DFT results

| formula | symmetry | case | theory | remark | result | measured |
|---|---|---|---|---|---|---|
| LaScFe2O6 | R32 | - | PBE | doubtful: it includes the strain energy of another functional's geometry | formation energy from the elements -2.42 eV atom⁻¹ | - |
| Ge3As4 | P63/m | - | r2SCAN | - | formation energy from the elements 0.22 eV atom⁻¹ | - |
| Sb2Al3P4As | R3m | - | MACE-MPA-0 (machine-learned potential) | - | volume 25.3 Å³/atom | - |
| CsCl-type RuAl | - | under 7.5 GPa pressure | LDA | - | volume 12.5 Å³/atom | RuAl (Pm-3m) at ambient pressure: volume = 13.39 Å³/atom (diffraction) |
| wurtzite GaN | - | +3% isotropic strain within the (0001) plane | LDA | - | volume 11.7 Å³/atom | unstrained GaN (P63mc): volume = 11.52 Å³/atom (diffraction) |
| W2TiRuO8 | P2/m | biaxially strained by +3% in the (001) plane, cell otherwise fixed | r2SCAN | - | calculated band gap 0.00 eV | - |
| La2O3 | P-3m1 | keeping the Nd2O3 lattice | PBEsol | - | ⟨d_NN⟩ 2.337 angstrom; mean La-site bond distance (CN = 7) 2.426 angstrom | - |
| Fe2Pt3Ni3 | Pmm2 | +0.8% isotropic strain within the (001) plane | EAM (force field) | - | energy relative to the unstrained structure 1.214 meV/atom; mean in-plane normal stress in the tension-positive convention 1.971 GPa | - |
| RuO2 | P42/mnm | biaxially strained by +2% in the (001) plane, cell otherwise fixed | PBEsol | - | ⟨d_NN⟩ 1.967 angstrom; shortest Ru nearest-neighbour distance 1.967 angstrom; longest Ru–neighbour distance in the first coordination sphere 1.991 angstrom | - |
| BC8 Si | - | - | MACE-MPA-0 (machine-learned potential) | - | polycrystalline transverse sound velocity 4.441 km s⁻¹; Debye temperature Θ_D from the average sound velocity 552.9 K | Debye temperature = 517 K (polycrystal, calorimetric, low-temperature heat capacity); Si (Fd-3m): transverse speed of sound = 5.41 km/s |
| ordered KPbP0.5Sb0.5 | P3m1 | - | rev-vdW-DF2 | - | volume 35.6 Å³/atom | - |
| sinoite (Si2N2O) | - | +2% isotropic strain within the (100) plane | PBEsol | - | volume 12.4 Å³/atom | unstrained Si2N2O (Cmc21): volume = 11.76 Å³/atom (diffraction) |
| NbRuN2 | P-6 | - | vdW-DF | - | electronic DOS in a window of about ±0.4 eV centered on the Fermi energy 0.627 states/eV per atom | - |
| LaScAl2O6 | Fm-3m | - | PBEsol | - | m_e* 0.70 m_0 | - |
| TiCrCN | R3m | - | PBEsol | not the ground state | formation energy from the elements -0.84 eV atom⁻¹ | - |
| ordered Ge0.25Si0.75 | P-4m2 | - | LDA | - | cell parameter a 3.860 angstrom; unit-cell edge length c 5.455 angstrom; density ρ 3.205 g cm⁻³; ⟨d_NN⟩ 2.356 angstrom | - |
| TaS2 | - | two-dimensional (2D) nanosheet | PBE | - | electronic DOS in a window of about ±0.2 eV centered on the Fermi energy 0.760 states/eV per atom | - |
| ordered Al0.25Ga0.75Sb | P3m1 | under 2 GPa pressure | PBE | doubtful: the gap is so narrow that the bands may be crossed or inverted | calculated lowest direct band-gap energy E_dir 0.118 eV | - |
| hcp Au | - | biaxially strained by +1% in the (11-20) plane, cell otherwise fixed | PBE | - | ⟨d_NN⟩ 2.921 angstrom; shortest Au nearest-neighbour distance 2.921 angstrom; longest Au–neighbour distance in the first coordination sphere 2.991 angstrom | - |
| YAl6InN8 | C2/m | under 12 GPa pressure | LDA | - | m_e* 0.35 m_0 | - |
| ordered In0.8Al0.2P0.4Sb0.6 | R3m | - | PBE | without LO-TO splitting | highest optical phonon frequency at Γ 309 1/cm | - |
| alpha-Sn2P2O7 | P21/c | - | PBEsol | - | calculated lowest direct band-gap energy E_dir 3.254 eV | - |
| CoMnBr4 | - | sheet | optB86b-vdW | - | maximum local spin moment 4.293 μB | - |
| CuBiO2 | P4mm | - | SevenNet-l3i5 (machine-learned potential) | - | lowest ω_opt(Γ) (< 0 if imaginary) 101.0 1/cm | - |